MgTiN2 (space group P3m1)
functional: HSE06
calculated band gap: 2.63 eV

Ag2HgGeS2Se2 (space group Fmm2)
functional: r²SCAN
volume: 24.8 Å³/atom

Ge₇Se₆Te (space group C2/m)
functional: PBEsol
formation energy: -0.21 eV/atom

TlBiF₆ (space group R3̄)
functional: HSE06+BSE
binding energy of the lowest direct exciton: 1.361 eV
energy of the lowest bright exciton: 1.624 eV

Ti₂Nb₂C₃ (space group R3̄m)
functional: PET-OMat-S (machine-learned potential)
remark: without LO-TO splitting
highest zone-center phonon frequency: 644 cm-1

WCo₃Si₅ (space group I4̄m2)
functional: r2SCAN+rVV10
volume: 13.1 Å³/atom

NaAuF4 (space group P4/mmm)
functional: SevenNet-0 (machine-learned potential)
volume: 20.3 Å³/atom
expt.: NaAuF4 (I4/mcm): volume 13.90 Å³/atom (diffraction)

YGa12 (space group Fm-3m)
functional: PBEsol
calculated band gap: 0.00 eV

PdTeO₃ (space group P2₁/m)
functional: PBEsol+DMFT
largest lasting moment of a d shell in the paramagnet: 0.000 μB
largest instantaneous moment of a d shell: 0.800 μB

wolframite-type InNbO₄, +1.5% strain along the [010] axis, no transverse cell relaxation
functional: PBEsol
median energy of the optical transitions: 6.458 eV
energy relative to the unstrained cell: 1.706 meV/atom
uniaxial stress, positive in tension: 3.497 GPa

Ru₆Co₆CuNi₃ (space group Fmm2)
functional: BEEF-vdW
remark: doubtful: it includes the strain energy of another functional's geometry
formation energy: 0.15 eV/atom

rhombohedral BiAlO3 (space group R3c), +1% biaxial strain in the (11-20) plane, other dimensions held
functional: r2SCAN+D4
calculated smallest direct gap: 3.577 eV

MgCu4P2 (space group P42/mnm)
functional: MACE-MPA-0 (machine-learned potential)
formation energy: -0.21 eV/atom

CO₂ (space group P4₂/mnm), at p = 3 GPa
functional: LDA
remark: without LO-TO splitting
highest zone-center phonon frequency: 2398 cm-1
expt.: CO2 (alpha-CO2 (cubic), Pa-3): highest zone-centre phonon 2344 cm⁻¹ (film, 65 K, infrared transmission spectroscopy)

SrCa₂As₂ (space group P3̄m1)
functional: PBE0
calculated band gap: 2.84 eV

Lu₃ScGe₄ (space group Cm), (010)-plane biaxial strain: -1%
functional: HSE06
remark: doubtful: the average over energy may be far from the value at the Fermi level itself, and can even change the other way
density of states within about 0.2 eV of the Fermi level: 0.374 states/eV per atom

YZnAl (space group P63/mmc), -3.6% biaxial strain in the (0001) plane
functional: r²SCAN
volume: 20.0 Å³/atom

CsBi2 (space group Fd-3m)
functional: MACE-MPA-0 (machine-learned potential)
formation energy: -0.29 eV/atom

Ta₂Ti₂WRu₃ (space group P4mm)
functional: PBEsol
density of states within about 0.2 eV of the Fermi level: 0.488 states/eV per atom
shear modulus (Hill average): 92.05 GPa
Young's modulus (Hill average): 245.2 GPa
elastic constant C11: 382.1 GPa
elastic constant C12: 191.8 GPa
elastic constant C13: 156.2 GPa

Cd8S5Se2Te (space group P3m1)
functional: PET-OMat-S (machine-learned potential)
elastic constant C44: 11.66 GPa
Poisson's ratio (Hill average): 0.358
longitudinal speed of sound in a polycrystal: 3.693 km/s
transverse speed of sound in a polycrystal: 1.736 km/s
elastic Debye temperature: 191.1 K

Cu4UO5 (space group I4/m)
functional: r2SCAN+D4
volume: 11.7 Å³/atom

IrCo₃ (space group C2/m)
functional: PBEsol
net magnetic moment: 1.14 μB/atom

Ca₃FeNb₂O₉ (space group P3̄m1), at p = 6 GPa
functional: LDA
remark: doubtful: the run may have ended in a false, metastable or unconverged electronic or spin state
calculated band gap: 0.00 eV

Magnéli phase V₈O₁₅, uniaxially strained by +2.25% along [010]
functional: r²SCAN
volume: 10.0 Å³/atom
expt.: unstrained V8O15 (P-1): volume 9.90 Å³/atom (diffraction)

Sn₃Si₁₃ (space group R3m)
functional: r²SCAN
lattice constant a: 3.992 Å
lattice constant c: 78.60 Å
density: 3.312 g/cm³
mean distance to the nearest neighbour: 2.393 Å

GeSn₁₁ (space group P31m)
functional: OFR2
density of states within about 0.4 eV of the Fermi level: 0.075 states/eV per atom

Fe2Pt3Ni2 (space group Cm), -1% biaxial strain in the (010) plane
functional: PBEsol
lattice constant a: 8.613 Å
lattice constant b: 2.695 Å
lattice constant c: 7.708 Å
density: 15.16 g/cm³
mean distance to the nearest neighbour: 2.517 Å
shortest distance from Fe to its first shell of neighbours: 2.436 Å

BeCdGe2P4 (space group I-4)
functional: HSE06
calculated smallest direct gap: 2.043 eV

ZrICl (space group P1), ordered Cm structure
functional: SOGGA11-X
calculated band gap: 2.36 eV

Sc₃CoAu₂ (space group P4/mmm)
functional: MGGAC
density of states within about 0.2 eV of the Fermi level: 0.576 states/eV per atom
spin polarisation near the Fermi level: 12.11 %
largest spin moment on one atom: 1.427 μB

TaHf₂S₃Se₃ (space group Cm)
functional: HSE06
remark: doubtful: it includes the strain energy of another functional's geometry
formation energy: -1.39 eV/atom

Ni4Ag3 (space group I4/mmm)
functional: EAM (force field)
remark: without LO-TO splitting
highest zone-center phonon frequency: 244 cm-1